First-principles data

trigonal Ni-Ga compound Ni<sub>2</sub>Ga<sub>3</sub> (space group P-3m1) by DFT (r2SCAN) -> volume 13.6 Å³/atom; vs experimental value: volume = 13.89 Å³/atom (diffraction)
bcc Ta by DFT (r2SCAN) -> volume 18.1 Å³/atom; vs experimental value: volume = 18.06 Å³/atom (diffraction)
trigonal Ga<sub>2</sub>AlN<sub>3</sub> (gallium aluminum nitride) (space group P3m1), (0001) plane strained biaxially by +1% by MACE-MPA-0+D3(BJ) (machine-learned potential) -> volume 11.3 Å³/atom
diamond-cubic Ge (space group Fd-3m) by DFT (LDA) -> volume 22.2 Å³/atom; vs experimental value: volume = 22.63 Å³/atom (diffraction)
shandite-type Sn<sub>2</sub>Ni<sub>3</sub>S<sub>2</sub> by DFT-PBE -> volume 16.8 Å³/atom; vs experimental value: volume = 16.25 Å³/atom (diffraction)
rhombohedral ZnSiN<sub>2</sub> (space group R3m), (11-20) plane strained biaxially by +1.5% by DFT-PBE -> volume 11.1 Å³/atom
cubic CaBr<sub>2</sub> (calcium bromide) (space group Fm-3m) by DFT (LDA) -> volume 27.7 Å³/atom; vs experimental value: CaBr2 (Pnnm): volume = 32.74 Å³/atom (diffraction)
tetragonal ordered AlAs<sub>0.5</sub>Sb<sub>0.5</sub> (space group P-4m2), at a pressure of 4 GPa by DFT-PBEsol -> volume 24.6 Å³/atom
SiSn (space group P63mc), +1.5% biaxial strain in the (0001) plane by DFT (r2SCAN) -> volume 27.9 Å³/atom
rhombohedral Y<sub>2</sub>C (yttrium carbide) (space group R-3m) by PET-OMAD-S (machine-learned potential) -> volume 22.2 Å³/atom; vs experimental value: volume = 22.71 Å³/atom (diffraction)
cubic LiI (lithium iodide) (space group Fm-3m) by DFT (r2SCAN) -> volume 27.4 Å³/atom; vs experimental value: volume = 27.00 Å³/atom (diffraction)
trigonal WSiC<sub>2</sub> (space group P3m1) by PET-MAD-S 1.6 (machine-learned potential) -> volume 11.4 Å³/atom
L12 ZrIr3 (space group Pm-3m) by revPBE -> volume 15.9 Å³/atom; vs experimental value: volume = 15.33 Å³/atom (diffraction)
AlB2-type ZrB<sub>2</sub> (space group P6/mmm) by DFT (r2SCAN) -> volume 10.3 Å³/atom; vs experimental value: volume = 10.18 Å³/atom (diffraction)
hexagonal CsTiBr<sub>3</sub> (cesium titanium bromide) (space group P6<sub>3</sub>/mmc) by DFT (LDA) -> volume 28.3 Å³/atom; vs experimental value: volume = 32.27 Å³/atom (diffraction)
KSn (space group Cmcm) by DFT (r2SCAN) -> volume 41.0 Å³/atom; vs experimental value: KSn (I41/acd): volume = 37.84 Å³/atom (diffraction)